Computed values

Compound  Symmetry  System  Method  Formation enthalpy [eV/atom]  experimental value
Mg2Si  Cmmm  -  PBE  0.06  Mg2Si (cubic, Fm-3m): formation enthalpy -63.59 kJ/mol
YTaC2  R-3m  -  PBE  -0.51  -
LiNi2FeO4  No. 119  -  r2SCAN+U  -1.56  -
rubidium carbodiimide  No. 12  -  r2SCAN  -0.56  -
Cs2LiLaBr6  R-3m  -  r2SCAN+rVV10  -2.10  -
Ti6PdCd2  No. 139  NM calculation  r2SCAN  -0.18  -
MnPtBe2  No. 216  -  r2SCAN  -0.30  -
Ca2MgAg  No. 225  -  r2SCAN  -0.12  -
MnU2O6  No. 71  -  PBEsol  -2.75  -
Mn2CoIn  No. 44  -  r2SCAN  -0.05  -
dititanium nitride  No. 162  -  r2SCAN  -1.39  Ti2N (P42/mnm): formation enthalpy -397.4 kJ/mol (handbook value quoted as experimental)
CuNbO3  No. 12  NM calculation  r2SCAN  -2.13  -
Ge5As4Te5  No. 160  -  r2SCAN+D4  0.01  -
CaY2HfO6  No. 8  -  HSE06  -3.49  -
Lu4B3C4  No. 12  -  r2SCAN  -0.65  -
Co2CuBe3  No. 123  NM calculation  r2SCAN  -0.20  -
Lu4AgCu3O12  No. 6  -  PBEsol  -2.01  -
lithium hydrosulfide  No. 26  -  r2SCAN+rVV10  -0.87  LiHS (phase not stated): formation enthalpy -254.4 kJ/mol
IrZnGa  Pmmm  -  r2SCAN  -0.41  -
Cs2RbYF6  No. 2  -  r2SCAN  -3.54  -
SrSi2  P-3m1  -  PBE  -0.36  SrSi2 (I41/amd): formation enthalpy -120.9 kJ/mol (298 K, Knudsen effusion mass spectrometry and weight loss)
KMgAs  No. 129  -  r2SCAN  -0.85  -
CsLiZn2Br6  I4/mcm  -  r2SCAN+rVV10  -1.36  -
SrMoF6  No. 87  -  r2SCAN  -3.28  -
CoNiAlSi  No. 4  -  PBE  -0.60  -
Ra2BaTiS5  No. 69  -  r2SCAN+rVV10  -2.18  -
LiFeP  No. 62  -  r2SCAN  -0.55  -
AlWCl8  No. 63  -  r2SCAN+U+rVV10  -1.26  -
Mn2Fe3VO8  No. 8  -  r2SCAN+U  -1.95  -
LiLu3Au2In3  No. 189  -  r2SCAN  -0.70  -
KBa4Sb3O  No. 140  -  r2SCAN  -1.57  -
Sc2Ni3Be14  No. 166  -  PBE  -0.28  -